Computed values

Q: What does r2SCAN+rVV10 give for Zr7Se12S2 (P-3)?
A: The V/N is 25 Å³/atom.

Task: estimate the DFT-r2SCAN result for ZrTe (P-6m2).
Answer: V/N 24 Å³/atom
When it is measured, the volume is 23.68 Å³/atom (diffraction).

Q: What does DFT-r2SCAN give for monoclinic Y3Ir7Si4 (C2/m)?
A: The V/N is 16 Å³/atom.

Q: What does DFT-HSE06 give for orthorhombic Sr2Bi2O5 (Pnma)?
A: The V/N is 19 Å³/atom.

Q: What does r2SCAN+rVV10 give for orthorhombic Sr5Y2O8 (Cmcm)?
A: The V/N is 16 Å³/atom.

Task: estimate the DFT-r2SCAN result for Ir3GeSi2 (Pnma).
Answer: V/N 15 Å³/atom

Task: estimate the DFT-r2SCAN result for Th3ScAl8 (P6/mmm).
Answer: V/N 23 Å³/atom

Q: What does DFT-r2SCAN give for Sc4RhSn4 (C2/m)?
A: The V/N is 22 Å³/atom.

Task: estimate the DFT-r2SCAN result for tetragonal CaCu2Si2 (I4/mmm).
Answer: V/N 16 Å³/atom
Measurements on CaCu2Si2 (I4/mmm) find a volume of 16.32 Å³/atom (diffraction).

Q: What does DFT-r2SCAN give for orthorhombic BaGeO3 (Pnma)?
A: The V/N is 16 Å³/atom.

Task: estimate the r2SCAN+rVV10 result for rhombohedral NaTh2Ga2Ge2N2 (R-3m).
Answer: V/N 20 Å³/atom

Q: What does DFT-r2SCAN give for TlScHf2S6 (P-31m)?
A: The V/N is 28 Å³/atom.